First-principles data

[optB88-vdW] SnCdMgGeO6 (space group R3): CBM effective mass = 0.24 m0
[hybrid DFT (HSE06)] AgCl (space group P63mc): calculated lowest direct band-gap energy E_dir = 2.784 eV; vs expt.: AgCl (Fm-3m): smallest direct gap 5.15 eV (single crystal, direct transition at zone centre)
[SCAN] HfZrCN (space group R3m): near-Fermi-level density of states (DOS, window half-width ≈ 0.2 eV) = 0.226 states/eV per atom, avg. Fermi velocity vF = 9.010 10⁵ m/s
[DFT (LDA)] BN (space group P-6m2), +2% biaxial strain in the (0001) plane: atomic volume = 8.9 Å³ per atom; vs expt.: unstrained BN (F-43m): volume 5.91 Å³/atom (diffraction)
[DFT (r2SCAN)] ordered Mo0.5W0.5N (space group P-6m2), P-6m2 order with 25% unlike pairs: near-Fermi-level density of states (DOS, window half-width ≈ 0.4 eV) = 0.558 states/eV per atom, energy relative to the P-6m2 ordering with 8% unlike pairs = -15.00 meV/atom
[DFT-PBEsol] B1 CsCl, at 1.5 GPa: direction-averaged optical dielectric constant = 2.624, directionally averaged long-wavelength refractive index = 1.620, optical birefringence (extraordinary minus ordinary) = 0.000; vs expt.: CsCl (Pm-3m) at ambient pressure: electronic permittivity 2.67 (low temperature); CsCl (rock-salt, Fm-3m) at ambient pressure: refractive index 1.534 (at 589 nm, high-temperature phase)
[MACE-MPA-0 (machine-learned potential)] Pt2PdNiSi4 (space group Pm), -0.75% biaxial strain in the (001) plane: energy difference ΔE with respect to the unstrained lattice = 1.151 meV/atom, average of the two in-plane principal stresses (tension taken as positive) = -1.744 GPa
[DFT-PBEsol] MoHfN2 (space group P-6m2), +4.5% shear strain between [11-20] and [1-100]: mean nearest-neighbour distance = 2.074 Å, shortest Hf nearest-neighbour distance = 2.078 Å, distance from Hf to its farthest first-shell neighbor = 2.191 Å
[DFT-PBE] CuPtCoTi (space group Pmmm) (remark: without LO-TO splitting): highest-frequency Γ mode without LO–TO splitting = 265 cm^-1
[DFT (LDA)] SnPbSeTe (space group P4/mmm), -2% uniaxial strain along [110]: length of lattice vector a = 4.320 Å, c = 6.144 Å, ρ = 7.712 g/cm³, mean nearest-neighbour distance = 3.023 Å, shortest Se nearest-neighbour distance = 3.023 Å, distance from Se to its farthest first-shell neighbor = 3.087 Å
[DFT-PBE] ordered Mg0.75Zn0.25Te (space group P-43m), +1% biaxial strain in the (111) plane: mh* (harmonic average over directions) = 0.347 m0, energy difference ΔE with respect to the unstrained lattice = 1.364 meV/atom, average of the two in-plane principal stresses (tension taken as positive) = 0.665 GPa
[DFT-PBEsol] SnFe3 (space group Fm-3m): ρ = 9.192 g/cm³, mean nearest-neighbour distance = 2.561 Å, length of lattice vector a = 5.914 Å, average Sn-site bond length (8 nearest neighbors) = 2.561 Å
[GLLB-SC] InAlN2 (space group Cm), -1.5% uniaxial strain along [010]: calculated lowest direct band-gap energy E_dir = 2.411 eV; vs expt.: Al0.5In0.5N (alloy, wurtzite, P63mc): optical gap 2.56 eV (film, sputtered on sapphire, degenerate n-type 10^20-10^21 cm-3, Burstein-Moss shifted)
[DFT (r2SCAN)] rock-salt LaAs (space group Fm-3m), -3.6% biaxial strain in the (001) plane, other dimensions held: energy difference ΔE with respect to the unstrained lattice = 51.11 meV/atom, average of the two in-plane principal stresses (tension taken as positive) = -8.336 GPa
[DFT-PBEsol] Ti4Zr3N7 (space group C2/m), +1.6% uniaxial strain along [001]: near-Fermi-level density of states (DOS, window half-width ≈ 0.4 eV) = 0.405 states/eV per atom, energy difference ΔE with respect to the unstrained lattice = 3.710 meV/atom, uniaxial stress σ (positive in tension) = 6.949 GPa
[rev-vdW-DF2] Ge2BiSbTe5 (space group Cm): atomic volume = 32.9 Å³ per atom
[DFT-PBEsol] VHfO4 (space group P21/c): spin polarisation in the vicinity of the Fermi level = 95.67 %, largest atomic spin magnetic moment = 0.987 μ_B
[DFT (r2SCAN)] V2Zr3K4O12 (space group P-3m1): magnetic moment = 0.10 Bohr magnetons per atom
[DFT-PBE] Ta2NaKO6 (space group P4/mmm), +2.4% biaxial strain in the (110) plane: length of lattice vector a = 4.021 Å, c = 8.198 Å, ρ = 6.519 g/cm³, mean nearest-neighbour distance = 2.174 Å, shortest O nearest-neighbour distance = 2.011 Å, distance from O to its farthest first-shell neighbor = 2.072 Å
[SCAN] monoclinic NiNaO2: magnetic moment = 0.25 Bohr magnetons per atom
[rigid-ion Morse (force field)] ordered Ge0.25Si0.75O2 (space group Immm), at 6 GPa (remark: without LO-TO splitting): highest-frequency Γ mode without LO–TO splitting = 1061 cm^-1
[DFT-PBE] PbSi7C8 (space group P3m1), -1% uniaxial strain along [0001]: energy difference ΔE with respect to the unstrained lattice = 1.675 meV/atom, uniaxial stress σ (positive in tension) = -4.678 GPa
[DFT-PBEsol] LaKTe2 (space group R-3m), -2% uniaxial strain along [1-100]: uniaxial stress σ (positive in tension) = -0.756 GPa
[DFT-PBE] hexagonal Mn3Ga (space group P63/mmc) (remark: not the ground state): ρ = 8.134 g/cm³, mean nearest-neighbour distance = 2.485 Å, length of lattice vector a = 5.146 Å, c = 4.175 Å, average Ga-site bond length (12 nearest neighbors) = 2.588 Å; vs expt.: a = 5.4, c = 4.35 Å (hexagonal DO19); Mn3Ga (tetragonal, I4/mmm): density 7184 kg/m³ (300 K, from X-ray cell)
[PET-OMat-S+D3(BJ) (machine-learned potential)] ordered MoS1.5Te0.5 (space group P3m1), +1.5% uniaxial strain along [0001], other dimensions held: energy difference ΔE with respect to the unstrained lattice = 0.718 meV/atom, uniaxial stress σ (positive in tension) = 0.760 GPa
[DFT (r2SCAN)] In2Ni3Pd (space group P-6m2): near-Fermi-level density of states (DOS, window half-width ≈ 0.2 eV) = 0.782 states/eV per atom
[PBE+D3(BJ)] CrO3 (space group Ama2): atomic volume = 14.6 Å³ per atom; vs expt.: volume 14.71 Å³/atom (diffraction)
[DFT-PBEsol] Zn4Mg3O7 (space group Cm), Cm order with 43% unlike pairs: E_form = -2.00 eV per atom
[DFT-PBEsol] wurtzite BeO (space group P63mc), +1.6% uniaxial strain along [0001]: lowest zone-center optical phonon frequency (negative if imaginary) = 319.2 cm^-1, direction-averaged optical dielectric constant = 3.130; vs expt.: unstrained BeO (wurtzite, P63mc): electronic permittivity 3
[PET-OMAD-S (machine-learned potential)] Al4P2AsSb (space group Cm): bulk modulus = 69 GPa
[DFT-PBEsol] Nd2O3 (space group P-3m1): length of lattice vector a = 3.753 Å, c = 5.920 Å, ρ = 7.737 g/cm³, mean nearest-neighbour distance = 2.331 Å; vs expt.: a = 3.82, c = 5.98 Å (powder X-ray diffraction), density 7.24 g/cm³ (hexagonal, 298 K)
[DFT-PBE] VTiO4 (space group Pc), +2.25% biaxial strain in the (001) plane, other dimensions held: mean nearest-neighbour distance = 1.850 Å, shortest V nearest-neighbour distance = 1.843 Å, distance from V to its farthest first-shell neighbor = 2.110 Å